First-principles data

Ba2SnSbO6 (space group Fm-3m, no. 225) | PBEsol | atomic volume: 14.6 Å^3/atom
Ru5PdSi4 (space group P4/mmm, no. 123) | TM | calculated band-gap energy: 0.00 eV
TiNiGe (space group P4/nmm) | PBEsol | elastic stiffness constant C33: 320.1 GPa | elastic stiffness constant C44: 72.58 GPa | direction-averaged Drude plasma frequency: 2.046 eV | basal-plane Drude plasma energy ħω_p: 2.071 eV | ħω_p,c: 1.995 eV | orientationally averaged ρλ figure of merit: 28.32 10⁻¹⁶ Ω m²
CsSnFBr2 (space group P2_1/m, no. 11), under an applied pressure of 1.5 GPa | r2SCAN (remark: without LO-TO splitting) | highest-frequency Γ mode without LO–TO splitting: 448 cm^-1
CdZnSc4O8 (space group F-43m, no. 216) | PBEsol | E_form: -2.94 eV/atom
Ca3ZnAg2 (space group P4/mmm) | PET-MAD-S 1.6 (machine-learned potential) | incompressibility: 41 GPa
Sr6S5Se (space group C2/m), +0.75% biaxial strain in the (001) plane | HSE06 | lattice parameter a: 7.497 angstrom | cell parameter along the b axis: 12.98 angstrom | lattice parameter c: 7.409 angstrom | ρ: 3.742 g/cm³ | mean NN distance: 3.017 angstrom | shortest Se–X distance (X in the first shell): 3.092 angstrom
Sr2CuO3 (space group Immm), -2% biaxial strain in the (010) plane | r2SCAN | atomic volume: 14.1 Å^3/atom [experiment: unstrained Sr2CuO3 (Immm): volume = 14.54 Å³/atom (diffraction)]